Computed values

Ni
functional: PBE
net magnetic moment μ: 0.59 μB/atom
expt.: saturation moment per atom 0.6 μB (fcc)

FeBr2, isolated sheet, bilayer, 0° twist, Br atop Br
functional: PBEsol
net magnetic moment μ: 1.33 μB/atom

CoBr2, isolated sheet, 180°-twisted bilayer with Br directly above non-interfacial Br
functional: rev-vdW-DF2
net magnetic moment μ: 1.00 μB/atom

Fe2CuNi (space group P4/mmm)
functional: PBEsol
net magnetic moment μ: 1.50 μB/atom

Ta4MoWCo2 (space group P4/nmm), 2 + 2 superlattice
functional: LDA
net magnetic moment μ: 0.20 μB/atom

Fe2MnCoB4 (space group No. 6), 2/2 superlattice
functional: TPSS
net magnetic moment μ: 0.55 μB/atom

RuPtIr2Co2 (space group No. 6), 1/1 superlattice
functional: LDA
net magnetic moment μ: 0.43 μB/atom

CrPCl, isolated sheet, 2L, θ = 180°, P atop Cl
functional: r²SCAN+rVV10
net magnetic moment μ: 0.67 μB/atom

VSnSe2S2 (space group No. 6), 1/1 superlattice
functional: LDA
net magnetic moment μ: 0.06 μB/atom

WMoCo6 (space group P-6m2)
functional: r2SCAN
net magnetic moment μ: 0.48 μB/atom

MnCoCuAl (space group No. 99)
functional: PBEsol
remark: not the ground state
net magnetic moment μ: 1.10 μB/atom

WRu2Co (space group No. 187)
functional: r2SCAN
net magnetic moment μ: 0.60 μB/atom

MnAlSi (space group No. 129)
functional: rSCAN
net magnetic moment μ: 0.61 μB/atom

Mn2RhCo (space group No. 225)
functional: PBEsol
net magnetic moment μ: 2.01 μB/atom

CoO2, isolated sheet, bilayer, parallel stacking, O above subsurface O
functional: LDA+U
net magnetic moment μ: 0.33 μB/atom

L10 NiPd (space group No. 123), 1/1 superlattice
functional: PBEsol
net magnetic moment μ: 0.53 μB/atom

MgFeS2O8 (space group No. 12), 1/1 superlattice
functional: PBE
net magnetic moment μ: 0.33 μB/atom

Co2Zn2O2TeSe (space group No. 156), 1/1 superlattice
functional: PBE
net magnetic moment μ: 0.67 μB/atom

TaTiCo4Al2 (space group No. 123), 1/1 superlattice
functional: LDA
remark: doubtful
net magnetic moment μ: 0.00 μB/atom

TiCo2Al (space group P4/mmm)
functional: r2SCAN
net magnetic moment μ: 0.29 μB/atom
expt.: TiCo2Al (Fm-3m): saturation moment per atom 0.185 μB

MnCuCdIn (space group No. 99)
functional: LDA
net magnetic moment μ: 0.79 μB/atom

MnS2, isolated sheet, 2L, θ = 180°, S atop S
functional: HSEsol
net magnetic moment μ: 1.00 μB/atom

VGeSe4 (space group No. 164), 1/1 superlattice
functional: optB86b-vdW
net magnetic moment μ: 0.15 μB/atom

Mn2CuCoSnGe (space group No. 156), 2/2 superlattice
functional: PBE
net magnetic moment μ: 1.15 μB/atom